HSE06 predicts that SnSSe in Imma, orthorhombic has a calculated E_g^dir of 1.100 eV.

SevenNet-l3i5 (machine-learned potential) predicts that PbZnSeTe in R3m, rhombohedral (at the lattice parameters of PbSnSeTe) has a lowest zone-center optical phonon frequency (negative if imaginary) of 19.45 cm-1.

PBE+D3(BJ) gives PtTe in R-3m, rhombohedral (uniaxial [1-100] strain of +2%) a c of 19.50 Å, a crystallographic density D_x of 11.96 g cm⁻³, an average nearest-neighbour interatomic distance of 2.609 Å, a d_min(Te–first shell) of 2.609 Å, a largest Te–ligand distance in the first coordination shell of 2.611 Å and an average transverse strain of -0.812 %. As measured, unstrained PtTe (ZrCl type, R-3m) has a = 3.963, c = 19.983 Å (monoclinic structure described in idealised rhombohedral symmetry, hexagonal axes).

GGA-PBE gives NdCd in Pm-3m, cubic (+1% (110) biaxial strain) a magnetic moment of 1.99 Bohr magnetons per atom.

PBE+D3(BJ) predicts that Mo3ReS6Se2 in P-6m2 (+0.5% uniaxial strain along [1-100]) has a lattice parameter a of 3.203 Å, a c of 24.29 Å, a crystallographic density D_x of 6.366 g cm⁻³, an average nearest-neighbour interatomic distance of 2.419 Å, a d_min(Re–first shell) of 2.389 Å and a largest Re–ligand distance in the first coordination shell of 2.390 Å.

GGA-PBEsol gives In4GaB3N8 in P3m1, trigonal (remark: doubtful: the gap is so narrow that the bands may be crossed or inverted) a calculated E_g^dir of 0.124 eV.

MACE-MPA-0 (machine-learned potential) predicts that Sr2TaSnO6 in P4/mmm, tetragonal has a shear modulus (VRH average) of 64.20 GPa, an aggregate Young's modulus Y (VRH) of 148.9 GPa, an elastic stiffness c11 of 134.3 GPa, an elastic stiffness c12 of 32.74 GPa, an elastic stiffness c13 of 27.56 GPa and an elastic stiffness c33 of 226.9 GPa.

MACE-MPA-0 (machine-learned potential) predicts that rock-salt RbH (-2% (001) biaxial strain) has a V/N of 26.1 Å3/atom. Experimentally, unstrained RbH (Fm-3m) has a volume of 27.35 Å³/atom (298 K, diffraction).

GGA-PBEsol gives Au2PdSn2Sb in P-4m2, tetragonal a crystallographic density D_x of 10.47 g cm⁻³, an average nearest-neighbour interatomic distance of 2.803 Å, a lattice parameter a of 4.636 Å, a c of 6.345 Å and an avg. NN distance at the Pd site (4 neighbors) of 2.791 Å.

PET-OMAD-S (machine-learned potential) predicts that K2Si2O5 in I41/a, tetragonal (+2% (110) biaxial strain) has a V/N of 16.7 Å3/atom. Experiment gives unstrained K2Si2O5 (Cc) a volume of 15.15 Å³/atom (150 K, diffraction).

GGA-PBEsol gives NiIn2 in I4/mmm, tetragonal a V/N of 18.3 Å3/atom.

GGA-PBE predicts that K2BrI in P4/mmm, tetragonal (remark: doubtful) has a direction-averaged hole mass m_h (harmonic mean) of 0.937 mₑ.

r²SCAN gives Pb2SnSeTe2 in Cm, monoclinic (-2.25% (100) biaxial strain) a largest Se–ligand distance in the first coordination shell of 3.327 Å and a relative change in the (100) interplanar spacing of 2.013 %.

r2SCAN+D3(BJ) predicts that TaPtSe2Te2 in Pm, monoclinic has a D(E) averaged from about 0.2 eV below to about 0.2 eV above E_F of 0.543 states/eV per atom.

GGA-PBE predicts that MgZn4Se5 in R3m (remark: doubtful: it includes the strain energy of another functional's geometry) has an E_form of -0.80 eV per atom.

GGA-PBEsol predicts that Fe3CoNi in Fmm2, orthorhombic (-3.6% biaxial strain in (100), no Poisson relaxation) has a magnetic moment of 1.84 Bohr magnetons per atom.

MACE-MPA-0 (machine-learned potential) predicts that Mg3Zn2CdTe6 in P31m, trigonal has an E_form of -0.69 eV per atom.

LDA predicts that δ-H3AlO3 (remark: doubtful) has a direction-averaged hole mass m_h (harmonic mean) of 2.452 mₑ.

GGA-PBE gives GeSi2O6 in C222, orthorhombic a V/N of 14.9 Å3/atom.

rVV10 predicts that GeSc4Te7 in P-3m1, trigonal has a V/N of 30.3 Å3/atom.

r²SCAN gives Mo6InS8 Chevrel phase (-2.25% (0001) biaxial strain) a strain energy of 5.422 meV per atom and a mean in-plane normal stress in the tension-positive convention of -1.953 GPa.

PBE+D3 gives In2GaAsSb2 in Imm2, orthorhombic (uniaxial [010] strain of +1.5%) a calculated energy gap of 0.00 eV.

LAK predicts that Rh5B4 in P63/mmc (at 20 GPa) has a D(E) averaged from about 0.4 eV below to about 0.4 eV above E_F of 0.286 states/eV per atom.

GGA-PBEsol predicts that BaCaTi2O6 in P4/mmm, tetragonal (+0.5% (001) biaxial strain) has a calculated energy gap of 1.82 eV.